W<sub>2</sub>MoO<sub>9</sub> (space group Cmmm, #65), (010) biaxial strain, ε = +1% / GGA-PBE (remark: doubtful: the gap is so narrow that the bands may be inverted) / average electron effective mass 0.23 m0
RbAlSiO<sub>4</sub> (space group P6<sub>3</sub>, #173), -1.5% [11-20] uniaxial strain / GGA-PBE (remark: doubtful) / hole conductivity effective mass (directional harmonic mean) 1.957 m0
A15 Mo<sub>3</sub>Os (space group Pm-3n, #223), (001) biaxial strain, ε = +1.2% / GGA-PBE / electronic density of states near the Fermi level (within about 0.2 eV) 1.035 states/eV per atom
AlN (space group Fm-3m) / r²SCAN+D3(BJ) / energy relative to wurtzite 152.1 meV/atom
tetragonal sodium borohydride (space group P4<sub>2</sub>/nmc, #137), initially P-421c / CHGNet 0.3.0+D3(BJ) (machine-learned potential) / average volume per atom 8 Å^3/atom
TiMoAl2 (space group Amm2) / LDA (VWN) / electronic density of states near the Fermi level (within about 0.4 eV) 0.777 states/eV per atom
In2GaAl3As6 (space group Cm) / PET-MAD-S 1.6 (machine-learned potential) / average volume per atom 25 Å^3/atom
VMoN<sub>2</sub> (space group P-6m2, #187), +1% [11-20] uniaxial strain / GGA-PBE / average volume per atom 9 Å^3/atom
WSSe (space group P-3m1, #164) / DFT-LDA / average volume per atom 18 Å^3/atom
ZrGa3 (space group I4/mmm) / GGA-PBEsol / bulk resistivity × MFP, basal plane 14.82 10⁻¹⁶ Ω m² / ρ<sub>0</sub> × λ (∥ c) 16.45 10⁻¹⁶ Ω m²
Pb2NiWO6 (space group Fm-3m), -1% uniaxial strain along [001] / r²SCAN (remark: doubtful) / hole conductivity effective mass (directional harmonic mean) 0.709 m0
ZrTiGe<sub>2</sub>Si<sub>2</sub> (space group C2, #5) / GGA-PBEsol / formation energy -0.6 eV atom⁻¹
m-hafnium oxide / SevenNet-l3i5+D3(BJ) (machine-learned potential) / average volume per atom 11 Å^3/atom; vs measured: volume 11.53 Å³/atom (diffraction)
Li<sub>2</sub>TiWO<sub>6</sub> (space group R3, #146), -1.2% [0001] uniaxial strain / HSE / computed band gap 4.2 eV
PtPdSe<sub>2</sub>S<sub>2</sub>, sheet, uniaxial Δa/a<sub>0</sub> = +1.5% at fixed transverse dimensions, with a the shortest lattice vector / r²SCAN (remark: doubtful) / ionisation energy 5.9 eV
BaMnPBi (space group I4/mmm, #139), -4.5% [001] uniaxial strain / GGA-PBE (remark: not the ground state) / lattice parameter a 4.441 Å / c-axis lattice parameter 22.06 Å / mass density 6.599 g cm⁻³ / average nearest-neighbor distance 2.875 Å / minimum first-shell coordination distance d<sub>min</sub> of P 2.448 Å / distance from phosphorus to the furthest atom in its first coordination sphere 2.448 Å